* WHfS3Te [P3m1], P = 1.5 GPa: r2SCAN+D3(BJ) a-axis length 3.463 Å, unit-cell parameter c 12.15 Å, theoretical density 7.713 g/cm³, average nearest-neighbor distance ⟨dNN⟩ 2.520 Å, smallest first-neighbour distance of tellurium 2.851 Å, maximum first-shell bond length around tellurium 2.851 Å
* TiSnS4 [Imma]: DFT (PBEsol) a-axis length 6.855 Å, unit-cell parameter b 7.295 Å, unit-cell parameter c 10.15 Å, theoretical density 3.858 g/cm³, average nearest-neighbor distance ⟨dNN⟩ 2.455 Å, smallest first-neighbour distance of tin 2.542 Å
* Zr5AgSb3 [P6_3/mcm]: DFT (PBE) a-axis length 8.727 Å, unit-cell parameter c 5.897 Å, theoretical density 7.935 g/cm³, average nearest-neighbor distance ⟨dNN⟩ 2.915 Å
* SrNiGe2O6 [C2/c]: PBE+U a-axis length 10.36 Å, unit-cell parameter b 9.336 Å, unit-cell parameter c 5.538 Å, β angle of the conventional unit cell 106.1 degrees
* ZrW2Mo [P2/m]: DFT (PBE) a-axis length 2.841 Å, unit-cell parameter b 4.589 Å, unit-cell parameter c 5.341 Å, theoretical density 13.47 g/cm³, average nearest-neighbor distance ⟨dNN⟩ 2.763 Å, β angle of the conventional unit cell 100.8 degrees
* LiCoF4 [P2_1/c], ferromagnetic configuration: DFT (PBE) a-axis length 5.505 Å, unit-cell parameter b 4.776 Å, unit-cell parameter c 5.617 Å, theoretical density 3.503 g/cm³, average nearest-neighbor distance ⟨dNN⟩ 1.924 Å, β angle of the conventional unit cell 114.4 degrees; vs measured: LiCoF4 (P21/c): a = 5.447, c = 5.54 Å (Guinier X-ray powder diffraction, on the paper's own axes)
* ZrTiVN [P-6m2], (0001)-plane biaxial strain: -3%: DFT (PBEsol) a-axis length 2.919 Å, unit-cell parameter c 14.51 Å, theoretical density 6.329 g/cm³, average nearest-neighbor distance ⟨dNN⟩ 2.294 Å, smallest first-neighbour distance of zirconium 2.223 Å, maximum first-shell bond length around zirconium 2.223 Å
* MnIn2O4 [Fd-3m]: PBE+U a-axis length 9.172 Å; vs measured: a = 9.007 Å (powder)
* HgPb2Sn [Cm], at 3 GPa: DFT (PBEsol) a-axis length 5.965 Å, unit-cell parameter b 3.335 Å, unit-cell parameter c 10.60 Å, theoretical density 11.69 g/cm³, average nearest-neighbor distance ⟨dNN⟩ 3.134 Å, smallest first-neighbour distance of lead 3.143 Å
* YSc2N3 [P-3m1]: DFT (PBEsol) a-axis length 3.256 Å, unit-cell parameter c 7.974 Å, theoretical density 5.008 g/cm³, average nearest-neighbor distance ⟨dNN⟩ 2.287 Å
* Sc2GaP3 [P-6m2]: r2SCAN meta-GGA a-axis length 3.710 Å, unit-cell parameter c 9.351 Å, theoretical density 3.763 g/cm³, average nearest-neighbor distance ⟨dNN⟩ 2.638 Å
* SnReS2Se2 [P3m1], +1.5% biaxial strain in the (0001) plane: PBE+D3(BJ) a-axis length 3.542 Å, unit-cell parameter c 11.79 Å, theoretical density 6.829 g/cm³, average nearest-neighbor distance ⟨dNN⟩ 2.560 Å, smallest first-neighbour distance of selenium 2.562 Å, maximum first-shell bond length around selenium 2.713 Å
* W2CuAl5 [P4/mmm], -0.8% biaxial strain in the (110) plane: DFT (PBE) a-axis length 3.772 Å, unit-cell parameter c 8.184 Å, theoretical density 8.073 g/cm³, average nearest-neighbor distance ⟨dNN⟩ 2.653 Å, smallest first-neighbour distance of tungsten 2.653 Å, maximum first-shell bond length around tungsten 2.846 Å
* ZrMoN2 [P-3m1]: DFT (PBEsol) a-axis length 2.937 Å, unit-cell parameter c 5.809 Å, theoretical density 8.236 g/cm³, average nearest-neighbor distance ⟨dNN⟩ 2.206 Å
* ordered Hf0.75Ti0.25S2 [P-3m1]: rVV10 a-axis length 3.619 Å, unit-cell parameter c 23.24 Å, theoretical density 5.289 g/cm³, average nearest-neighbor distance ⟨dNN⟩ 2.541 Å
* AgLi2CuS2 [P-6m2]: DFT (PBEsol) a-axis length 4.057 Å, unit-cell parameter c 6.572 Å, theoretical density 4.421 g/cm³, average nearest-neighbor distance ⟨dNN⟩ 2.511 Å